At the PET-OMat-S (machine-learned potential) level, Mo1 O6 W1 in Pmma shows a lowest zone-center optical phonon frequency (negative if imaginary) of -277.2 cm⁻¹. In the lab, GaSb (F-43m) shows a highest zone-centre phonon of 226 cm⁻¹ (by Raman scattering, on a bulk sample). According to TPSS, GaSb (gallium(III) antimonide) (remark: without LO-TO splitting) has a highest Γ-point phonon frequency of 212 cm⁻¹. At the TPSS level, AgNO2 (silver(I) nitrite) in Imm2 shows a calculated direct gap Eg,dir of 1.619 eV. According to PET-OMAD-S+D3(BJ) (machine-learned potential), In2Al3As5 in R3m (+2% biaxial strain in the (0001) plane) has an average volume per atom of 25 Å³ per atom. According to r²SCAN+rVV10, Ge3 Si3 Sn2 in Cm has an average volume per atom of 24 Å³ per atom. According to PBE, Cu3 Mn2 Ni3 in P-4m2 has a magnetic moment per atom of 1.1 μB/atom. According to PBE, Cd1 O2 Zn1 in R-3m has an average volume per atom of 12 Å³ per atom. At the r²SCAN+rVV10 level, Ge3 N8 Si2 Sn1 in Pm (applied [001]–[010] shear of +2.25%) shows a calculated direct gap Eg,dir of 2.701 eV.